DFT results

Formula  Symmetry  System  Method  Ionisation energy [eV]  experimental value
tetragonal ordered ZnTe₀.₅Se₀.₅  P-4m2  (112) facet  r2SCAN+rVV10  5.61  -
orthorhombic Cs₂HfSe₃  Cmcm  (100) facet  r2SCAN+rVV10  3.70  -
monoclinic Ca₂LaRuO₆  Pc  (010) facet  r²SCAN  5.37  -
rhombohedral ordered MgSe₀.₇₅S₀.₂₅  R3m  (11-20) facet  r²SCAN  6.37  -
tetragonal BeAl₂GeN₄  I-42m  (102) facet  r²SCAN  5.33  -
rhombohedral Sb2Se3  R-3m  (0001) surface  r2SCAN+rVV10  5.43  Sb2Se3 (orthorhombic, Pbnm setting, Pnma): ionisation energy 5.13 eV ((100) face, XPS valence band edge and secondary electron cut-off)
C-type Lu₂O₃  -  (111) facet  r²SCAN  5.67  -
MgHgSe2  I-42d  (110) surface  r²SCAN  6.08  -
Zn3WN4  Pmn21  (010) surface  r²SCAN  5.57  -
AgCd2AlS4  Pmn21  (110) surface  r2SCAN+rVV10  6.20  -
melilite-type Ca₂MgGe₂O₇  -  (101) facet  r²SCAN  6.07  -
monoclinic Pb₃(AsO₄)₂  P2₁/c  (100) facet  r²SCAN  5.78  -
monoclinic YS₂  C2/m  (201) facet  r²SCAN  6.21  -
monoclinic Sr₂Ti₆O₁₃  C2/m  (20-1) facet  r²SCAN  3.28  -
triclinic Li₄Ge₅O₁₂  P-1  (111) facet  r²SCAN  6.23  -
monoclinic Bi₂In₄Se₉  P2₁/m  (101) facet  r2SCAN+rVV10  5.19  -
Cu2MgO4  I41/amd  (001) surface  r2SCAN+U  6.07  -
betaII-Li₃VO₄  -  (010) facet  r²SCAN  6.54  -
tetragonal Li₂AlBO₄  I-4  (100) facet  r²SCAN  5.59  -
orthorhombic Sr₂Ta₂O₇  Cmcm  (010) facet  r²SCAN  6.73  -
alpha-Zr₂O(PO₄)₂  -  (10-1) facet  r²SCAN  7.12  -
orthorhombic Cs₂CdTe₂  Ibam  (010) facet  r²SCAN  3.70  -
orthorhombic MgHg₂Se₃  Imm2  (010) facet  r²SCAN  6.02  -
CeHf3O8  P-1  (11-2) surface  r²SCAN  6.88  -
BaLaCuTe3  Cmcm  (130) surface  r2SCAN+rVV10  4.29  -
Sn2Nb2O7  C2/m  (010) surface  r²SCAN  5.42  -
KAlTe2  I4/mcm  (110) surface  r2SCAN+rVV10  3.40  -
orthorhombic Ba₃SnO₄  Pnma  (210) facet  r²SCAN  2.31  -
orthorhombic Ag₃PS₄  Pmn2₁  (010) facet  r2SCAN+rVV10  5.63  -
monoclinic KHTeOF₄  P2₁  (001) facet  r2SCAN+rVV10  7.69  -
orthorhombic Bi₂SeS₂  Pnma  (100) facet  r2SCAN+rVV10  5.71  -
orthorhombic NaSi₂N₃  Cmc2₁  (110) facet  r²SCAN  4.54  -